[DFT (PBEsol)] TiWRu6Al4 in Pmma, superlattice with 2/2 periodicity: E_form = -0.6 eV atom⁻¹
[SCAN+rVV10] TaSeS in R3m, superlattice with 1/1 periodicity: density of electronic states g(E) within roughly 0.4 eV on either side of the Fermi level = 0.621 states/eV per atom
[DFT (r2SCAN)] Sc3BiSbTe in P2/m, 1 + 1 superlattice: average distance between Sb and its 6 nearest neighbours = 2.933 Å, average distance between Bi and its 6 nearest neighbours = 2.959 Å
[DFT (r2SCAN)] CsRbCaMgSb2 in Pm, 2 + 2 superlattice: E_form = -0.9 eV atom⁻¹
[DFT (PBEsol)] LiSmTeSe in R-3m, superlattice with 2/2 periodicity: E_form = -1.4 eV atom⁻¹
[DFT (PBEsol)] Zr4TaWAu2 in P4/mmm, superlattice with 1/1 periodicity: V/N = 19 Å³/atom
[HSE12] BaSrMgZnN in Pmm2, superlattice with 2/2 periodicity: calculated energy band gap = 0.0 eV
[DFT (r2SCAN)] CuAuAgIn in Pmm2, superlattice with 1/1 periodicity: density of electronic states g(E) within roughly 0.4 eV on either side of the Fermi level = 0.294 states/eV per atom
[DFT (PBEsol)] FeCoNi3 in R3m: E_form = 0.0 eV atom⁻¹
[PET-OMAD-S (machine-learned potential)] In2Ag3Au3Sb2 in Pmm2, superlattice with 1/1 periodicity (remark: doubtful: it relaxed to a cell whose proportions differ from the given one's by over 8%): highest zone-center phonon frequency of the computed cell = 169.2 cm⁻¹
[hybrid DFT (HSE06)] TaNi2Al in Fm-3m: E_form = -0.5 eV atom⁻¹
[DFT (PBEsol)] Co4Ag2AlSn in P4/mmm, superlattice with 2/2 periodicity: calculated energy band gap = 0.0 eV
[DFT (r2SCAN)] A15 Mo3Ga in Pm-3n: ρ_calc = 9.854 g/cm^3, average nearest-neighbor distance = 2.543 Å, length of lattice vector a = 4.939 Å, average distance between Ga and its 12 nearest neighbours = 2.761 Å [expt.: a = 4.945 Å (A15)]
[AM05] NiSi in Pmmn: density of electronic states g(E) within roughly 0.4 eV on either side of the Fermi level = 0.282 states/eV per atom
[RPA@r2SCAN] KNbO3 in Amm2: E_form = -2.7 eV atom⁻¹ [expt.: formation enthalpy -1336 kJ/mol (orthorhombic perovskite, powder, 298 K, oxide melt solution calorimetry with thermochemical cycle)]
[DFT (PBEsol)] Cu2CdGeSe2S2 in P-42m, superlattice with 2/2 periodicity: V/N = 21 Å³/atom